PW91 run on β-Cr2N [P-31m, no. 162] finished: density of states within about 0.2 eV of the Fermi level = 1.031 states/eV per atom
DFT (PBEsol) run on SnPtS4, two-dimensional crystal, strained +1.2% along both in-plane axes finished: energy relative to the unstrained cell = 3.251 meV/atom, mean in-plane stress, positive in tension = 1.191 N/m
PBE+D3(BJ) run on monoclinic AlCl3 [C2/m, no. 12], (001) plane strained biaxially by -1% finished: volume = 21.9 Å³ per atom [expt.: unstrained AlCl3 (C2/m): volume = 22.09 Å³/atom (diffraction)]
PET-OMat-S+D3(BJ) (machine-learned potential) run on trigonal Mg3P2 [P-3m1, no. 164] finished: elastic constant C44 = 37.51 GPa, Poisson's ratio (Hill average) = 0.289, longitudinal speed of sound in a polycrystal = 6.864 km/s, transverse speed of sound in a polycrystal = 3.741 km/s, elastic Debye temperature = 467.8 K